Computed values

Within DFT-PBEsol, Mg5PdSn [P4/mmm] is found to have an average volume per atom of 20.9 A^3/atom. As measured, unstrained ZnS (4-layer polytype, P63mc) has a volume of 19.81 Å³/atom (diffraction). 4H-ZnS [P63mc] (+1.2% uniaxial strain along [11-20]) was studied in DFT (LDA), where its average volume per atom equals 19.1 A^3/atom. Within GFN1-xTB (tight binding), B2NP [P-4m2] (-1% biaxial strain in the (001) plane) is found to have an average volume per atom of 8.7 A^3/atom. Within TPSS, NaHS [P2_1/m] is found to have an average volume per atom of 17.4 A^3/atom. BaScNi2Si2 [P4mm] was studied in DFT-HSE06, where its average volume per atom equals 20.1 A^3/atom. zinc-blende MgSe [F-43m] (-1.2% biaxial strain in the (111) plane) was studied in DFT-r2SCAN, where its average volume per atom equals 25.8 A^3/atom. Experiment gives Ba2SnO4 (I4/mmm) a volume of 16.17 Å³/atom (diffraction). Within DFT-PBEsol, Ruddlesden-Popper Ba2SnO4 [I4/mmm] is found to have an average volume per atom of 16.2 A^3/atom. Measurements on MnNi3 (Pm-3m) find a volume of 11.60 Å³/atom (diffraction). Within TM, L12 MnNi3 [Pm-3m] is found to have an average volume per atom of 11.0 A^3/atom. Within r2SCAN+D3(BJ), SbS2 [P2_1] is found to have an average volume per atom of 24.0 A^3/atom. Within SCAN, SrAgZnSi2 [I-4m2] is found to have an average volume per atom of 19.3 A^3/atom. In2GaAlP4 [Cm] (-1.2% biaxial strain in the (100) plane) was studied in DFT-PBEsol, where its average volume per atom equals 22.4 A^3/atom. Sc3CoRuNi [I4/mmm] was studied in DFT-HSE06 (remark: doubtful: a missing or small moment may come from starting with too little spin, or none), where its average volume per atom equals 15.6 A^3/atom. Be3Hg2ZnS6 [P3m1] was studied in DFT-HSE06, where its average volume per atom equals 18.7 A^3/atom. SnGe [Pmm2] was studied in DFT-PBEsol, where its average volume per atom equals 28.6 A^3/atom. CaLi2Zn2 [I4/mmm] was studied in DFT-HSE06, where its average volume per atom equals 21.0 A^3/atom. Within DFT-HSE06, Au2ZnSiS4 [Pmn21] is found to have an average volume per atom of 21.9 A^3/atom. Ti2NbSi2 [P4/mbm] (+1.5% uniaxial strain along [110]) was studied in OFR2, where its average volume per atom equals 15.3 A^3/atom. In2GaSe3 [C2/m] was studied in vdW-DF2, where its average volume per atom equals 31.8 A^3/atom. Within N12, Al2NP [R3m] is found to have an average volume per atom of 14.3 A^3/atom. Within rigid-ion Morse (force field), ZrTiGe2O8 [I-4] is found to have an average volume per atom of 10.7 A^3/atom. Within DFT-PBEsol, CaGeIn4S8 [R3m] is found to have an average volume per atom of 23.6 A^3/atom. Sc3Pb [Pm-3m] was studied in DFT-PBEsol, where its average volume per atom equals 22.7 A^3/atom. As measured, unstrained SiO2 (P3121) has a volume of 12.58 Å³/atom (diffraction). SiO2 [Ibam] (-3.6% biaxial strain in the (010) plane) was studied in non-SCC DFTB (tight binding), where its average volume per atom equals 12.2 A^3/atom. Within r2SCAN+D3(BJ), 4H-SnS2 [P63mc] (at 2 GPa) is found to have an average volume per atom of 21.7 A^3/atom. Experiment gives ZrS (P4/nmm) a volume of 19.88 Å³/atom (diffraction). Within DFT-PBEsol, NaCl-type ZrS is found to have an average volume per atom of 17.2 A^3/atom. Within DFT-PBEsol, MgMnSn [P4/nmm] is found to have an average volume per atom of 19.5 A^3/atom. Pb2HgSn2S5 [R-3m] was studied in HISS, where its average volume per atom equals 24.3 A^3/atom. Within DFT-HSE06, Ag2In2TeSe3 [C2] is found to have an average volume per atom of 29.7 A^3/atom. Within HSE06+D3(BJ), Bi3SbTe4S2 [Pm] is found to have an average volume per atom of 29.0 A^3/atom. MgZn3S4 [P-43m] was studied in DFT-r2SCAN, where its average volume per atom equals 20.3 A^3/atom. Experiment gives Gd2Si2O7 (P-1) at ambient pressure a volume of 12.29 Å³/atom (diffraction). Within DFT-HSE06, Gd2Si2O7 [C2/m] (at 20 GPa) is found to have an average volume per atom of 11.6 A^3/atom. RuNi [P3m1] was studied in SevenNet-l3i5 (machine-learned potential), where its average volume per atom equals 12.7 A^3/atom.